Calculated properties

| Compound | Symmetry | System | Functional | Remark | Result | experimental value |
|---|---|---|---|---|---|---|
| C2OSiTi4 | P6_3/mmc | - | r²SCAN | - | ρph(300 K) along the best-conducting direction (r2SCAN) 57.31 μΩ·cm; ρ_max/ρ_min over crystal directions in r2SCAN 1.16; resistivity due to phonon scattering at 77 K, calculated with Ziman's formula 4.49 μΩ·cm; phonon-limited (1/ρ)(dρ/dT) at T = 300 K from r2SCAN 0.454 % per K; r2SCAN Drude scattering time τ at 300 K 15.4 fs; Drude plasma frequency calculated with r2SCAN 2.24 eV | - |
| LaO | Fm-3m | (211) surface | GGA-PBEsol | - | E_surf 1.24 J m⁻² | - |
| magnesium cobaltite (MgCo2O4) | P2/m | - | r²SCAN | - | κL along a at 300 K (BTE, r2SCAN) 34.55 W m-1 K-1; lattice thermal conductivity along the b axis at 300 K (BTE, r2SCAN) 46.86 W m-1 K-1; r2SCAN BTE lattice thermal conductivity along c at 300 K 15.39 W m-1 K-1; phonon mean free path at which the normalized cumulative κL reaches 0.5 (BTE with r2SCAN, T = 300 K) 38.0 nm; mean κ_lat at 300 K with no phonon–isotope scattering (r2SCAN phonon BTE) 31.94 W m-1 K-1; four-phonon (4ph) share of scattering among the phonons responsible for heat transport at 300 K from the Peierls–Boltzmann equation in r2SCAN 4.2 % | - |
| tungstia (WO3) | R3c | - | r²SCAN | - | shear modulus G 28 GPa; Young's modulus of elasticity 69 GPa | - |
| dititanium trioxide (Ti2O3) | R-3c | - | a learned potential, at 300 K with vibrations, on a structure that the potential relaxed and DFT didn't | - | vibrationally corrected equilibrium volume at 300 K (machine learning interatomic potential) 10.40 Å³/atom | volume 10.53 Å³/atom (diffraction) |
| (210) AgMg2Rh surface | Fm-3m | - | GGA-PBEsol | - | E_surf 1.45 J m⁻² | - |
| (01-15) NaS4Sc3 surface | R-3m | - | GGA-PBEsol | - | electron work function 3.07 eV | - |
| (11-2) Ba2BiO6Y surface | C2/m | - | r²SCAN | - | E_surf 1.15 J m⁻² | - |
| PbPoSe3 | R3m | - | r2SCAN+rVV10 | - | formation energy per atom -0.30 eV per atom | - |
| Ca4O5V | I4/m | - | r2SCAN+U | - | formation energy per atom -3.04 eV per atom | - |
| N4Rb2ReY | Pc | - | DD-r2SCANH with spin-orbit coupling | - | calculated band gap 3.99 eV | - |
| Mg3Sb2Se6 | C2/m | (001) surface | r²SCAN | - | IP 4.70 eV | - |
| Ba3LaO12Ti4 | Im-3m | - | r2SCAN+U | the magnetic order is undecided | largest atomic magnetic moment 0.20 μ_B; magnetic polarization J 0.05 T; min(E_non-FM) − EFM 4 meV per magnetic atom | - |
| Co4P3Si | Pm | - | r²SCAN | - | formation energy per atom -0.52 eV per atom | - |
| WIrBe2 | Fm-3m | - | SCAN | - | calculated band gap 0.00 eV | - |
| GeAsP | Pbam | temperature: 900, bands: hse06, carriers: holes, doping: 19 | perturbation theory (r2SCAN) | - | electronic contribution to the dielectric constant as entered in AMSET 11.5 | - |